* Ti3MoSi2C6 in C2, -1% biaxial strain in the (001) plane: r²SCAN volume 12.0 Å³ per atom
* lutetium tantalate (LuTaO$_4$) in P$\bar{4}$m2, #115, external pressure of 20 GPa: WC volume 10.2 Å³ per atom [measured: LuTaO4 (P2/c) at ambient pressure: volume = 11.92 Å³/atom (diffraction)]
* Pb$_2$ZrGeN$_4$ in Cm, #8: MACE-MPA-0 (machine-learned potential) volume 17.3 Å³ per atom
* double perovskite strontium aluminum tantalate: r²SCAN volume 11.8 Å³ per atom
* MgPbGe$_2$N$_4$ in Cm, #8, external pressure of 2.5 GPa: PBE+D3 volume 14.0 Å³ per atom
* AlB$_3$As$_4$ in Pmm2, #25: rev-vdW-DF2 volume 19.8 Å³ per atom
* monoclinic trinickel tetraselenide, +4.5% isotropic strain within the (010) plane: BLYP volume 19.8 Å³ per atom [measured: unstrained Ni3Se4 (C2/m): volume = 16.79 Å³/atom (diffraction)]
* BaTaO$_3$ (barium tantalum oxide) in Pm$\bar{3}$m, #221, -3% isotropic strain within the (001) plane: GGA-PBEsol volume 13.0 Å³ per atom
* Cs2AuInBr6 in P4/mmm: PET-OMAD-S (machine-learned potential) volume 32.6 Å³ per atom
* Al$_6$N$_5$As in Cm, #8: GGA-PBEsol volume 12.0 Å³ per atom
* thallium monoselenide (TlSe) in F$\bar{4}$3m, #216: DFT-LDA volume 35.3 Å³ per atom [measured: TlSe (I4/mcm): volume = 28.02 Å³/atom (diffraction)]
* PbCu2S2 in I4/mmm: rSCAN volume 17.9 Å³ per atom
* antiperovskite Sc$_3$BPb: PET-MAD-S 1.6 (machine-learned potential) volume 20.4 Å³ per atom [measured: volume = 19.75 Å³/atom (diffraction)]
* FeCl2 in Pnn2: optB88-vdW volume 20.2 Å³ per atom [measured: FeCl2 (R-3m): volume = 21.91 Å³/atom (diffraction)]
* zinc-blende gallium arsenide: PET-MAD-S 1.6 (machine-learned potential) volume 22.8 Å³ per atom [measured: volume = 22.59 Å³/atom (diffraction)]
* NbMoN$_2$ (niobium molybdenum nitride) in P$\bar{3}$m1, #164: GGA-PBE volume 10.5 Å³ per atom
* ordered Hf$_{0.5}$Ti$_{0.5}$GeSi in C2, #5, +2.4% isotropic strain within the (001) plane: GGA-PBEsol volume 16.2 Å³ per atom
* ordered Sn$_{0.5}$Ge$_{0.5}$O$_2$ in Cmmm, #65, -1% isotropic strain within the (001) plane: PBEsol+D3(BJ) volume 10.8 Å³ per atom
* simple cubic Se in Pm-3m: DFT-LDA volume 21.3 Å³ per atom [measured: Se (P21/c): volume = 29.81 Å³/atom (299 K, diffraction)]
* wurtzite GaN in P63mc, started as wurtzite: PBE+D3(BJ) volume 11.5 Å³ per atom [measured: volume = 11.52 Å³/atom (diffraction)]
* zirconium silicate (ZrSiO$_4$) in C2, #5: GGA-PBE volume 20.5 Å³ per atom [measured: ZrSiO4 (I41/amd): volume = 10.86 Å³/atom (diffraction)]
* potassium fluoride (KF) in Fm$\bar{3}$m, #225, external pressure of 8 GPa: r²SCAN volume 16.1 Å³ per atom [measured: KF (Fm-3m) at ambient pressure: volume = 19.11 Å³/atom (diffraction)]
* Zr$_3$Si$_3$N$_8$ in C2, #5, external pressure of 12 GPa: GGA-PBEsol volume 11.0 Å³ per atom
* PtAu7 in Fm-3m: GGA-PBE volume 17.6 Å³ per atom